compound & space group & case & method & remark & result & measured \\
\hline
NaAg$_3$NiPdO$_6$ & R3c, no. 161 & - & r2SCAN meta-GGA & - & theoretical density 6.90 g/cm³; ΔE vs. competing phases -3 meV per atom; cohesion energy 3.66 eV atom⁻¹ & - \\
TlSbO$_2$ & Pbcm, no. 57 & - & r2SCAN meta-GGA & - & bulk modulus B$_0$ 19 GPa & - \\
CuGe$_3$Si & P-3m1, no. 164 & gap: HSE06, wavelength: 365, period: 100, width: 30, height: 150 & r2SCAN, with independent particles & - & film refractive index at 365 nm 3.73; film k at 365 nm 2.16 & - \\
ThPt$_3$Be & P4mm, no. 99 & - & DFT (PBEsol) & - & shear modulus G 65 GPa; modulus of elasticity 175 GPa & - \\
VCoB$_3$ & Cmcm, no. 63 & spin-orbit: if heavy & anisotropic Eliashberg theory in r2SCAN & - & anisotropic Eliashberg T$_c$ (r2SCAN, with any spin-orbit correction) 0.0 K & - \\
Nb4Mo2C5 & C2/m & spin-orbit: if heavy & r2SCAN with the coupling to phonons & - & electronic heat capacity coefficient calculated with r2SCAN, after any correction for spin-orbit interaction 20.63 mJ/(mol K²) & - \\
sodium potassium niobate (KNaNb$_2$O$_6$) & R3, no. 146 & - & r2SCAN meta-GGA & - & bulk modulus B$_0$ 107 GPa & KNaNb2O6 (alloy, Amm2): bulk modulus = 120.3 GPa (98% dense, resonant ultrasound spectroscopy) \\
AlGeAs & Imm2, no. 44 & - & perturbation theory for phonon-assisted absorption (PBEsol, moved to HSE06's band edges) & - & absorption coefficient for phonon-assisted transitions just above the energy gap 13.1 per cm; 10 K absorption coefficient for phonon-assisted transitions at hν − E$_g$ = 0.2 eV 4.1 per cm & - \\
Li$_2$Be$_2$AsP & P4/nmm, no. 129 & temperature: 300 & Boltzmann equation in r2SCAN & - & isotropic average of the lattice thermal conductivity tensor at 300 K (Boltzmann transport, r2SCAN meta-GGA) 6.91 W m-1 K-1; lattice thermal conductivity along the least conductive direction at 300 K (r2SCAN) 2.48 W m-1 K-1; lattice thermal conductivity anisotropy κ$_{max}$/κ$_{min}$ at 300 K (r2SCAN) 3.7; mean relative phonon linewidth at 300 K (r2SCAN) 2.5 %; ratio of coherence conductivity κ$_c$ to total lattice thermal conductivity κ$_L$ at 300 K (BTE with the r2SCAN functional) 4.71 % & - \\
CuMg2Se6 & P21/c & - & r2SCAN+rVV10 & - & width of the transparency window above the lowest plasmon 0.00 eV; width of the photon-energy range with indefinite permittivity 0.00 eV; chroma in the L*a*b* color space 2; CIELAB lightness 57; colour coordinate a* 0.00; CIELAB yellow-blue coordinate b* 2 & - \\
K$_2$Hf$_3$O$_6$(O$_2$) & C2/m, no. 12 & - & G0W0 from r2SCAN & - & theoretical smallest vertical QP gap minus fundamental QP gap (G₀W₀ without e–h interaction) 0.00 eV & - \\
TiRhPt$_6$BeSi & I4mm, no. 107 & - & r2SCAN meta-GGA & - & ΔH$_f$ -0.78 eV atom⁻¹ & - \\
Na$_{10}$Cu$_5$Ti$_4$SnO$_{20}$ & C2/m, no. 12 & - & r2SCAN+U & - & shear modulus G 67 GPa; modulus of elasticity 167 GPa & - \\
Li2GeSe3 & Imm2 & bands: hse06, direction: fastest, kelvin: 300, field: 100, length: 50, deformation: 0.5 & ensemble Monte Carlo (on r2SCAN's valleys corrected by HSE06, with an input set by hand) & with an input chosen by hand, with couplings borrowed from higher states, still rising where the simulation ends & peak drift velocity v$_p$ of electrons 1.67 10⁷ cm/s & - \\
AuScS$_2$ & R-3m, no. 166 & temperature: 600, bands: hse06, carriers: holes, doping: 19 & strained cells' stresses (r2SCAN) & - & longitudinal elastic constant supplied to AMSET 96 GPa & - \\
AlTa$_2$O$_6$ & P4$_2$/mnm, no. 136 & - & r2SCAN+rVV10 & - & theoretical minimum vertical gap between the valence and conduction bands 0.76 eV & - \\
Ca$_2$Mg$_2$AlON$_3$ & P3m1, no. 156 & (11-20) facet & r2SCAN meta-GGA & - & specific surface energy 1.60 J m-2 & - \\
Ta$_2$NiRu$_3$Zn$_2$ & Pn-3m, no. 224 & - & r2SCAN meta-GGA & - & magnetization M 0.00 μB per atom & - \\
Na3PO4 & P-43n & - & HSE06 hybrid DFT & - & theoretical minimum vertical gap between the valence and conduction bands 5.68 eV & - \\
Ba$_4$SrO$_4$ & R-3m, no. 166 & (10-17) facet & r2SCAN meta-GGA & - & E$_{vac}$ − E$_F$ 2.49 eV & - \\
V$_6$PdBe & Pm-3, no. 200 & - & r2SCAN meta-GGA & - & maximum atomic magnetic moment μ$_{max}$ 0.57 μ_B; magnetisation μ$_{0M}$ 0.00 T; absolute DOS spin polarization at E$_F$ 0.00 %; min(E$_{non}$-FM) − E$_{FM}$ -5 meV per magnetic atom & - \\
Mg$_6$Pd$_3$Sn & P4/mmm, no. 123 & - & r2SCAN meta-GGA & - & 300 K resistivity of 8-nm-wide square nanowires calculated with the r²SCAN functional 17.2 uOhm cm & - \\
Cu$_2$ZnSnO$_4$ & C2/m, no. 12 & - & HSE06 hybrid DFT & - & theoretical minimum vertical gap between the valence and conduction bands 2.07 eV; theoretical density 6.21 g/cm³; ΔE vs. competing phases 22 meV per atom & - \\
BaAu11Sn & C2/m & - & r2SCAN meta-GGA & - & atomic volume 20.3 Å3/atom & - \\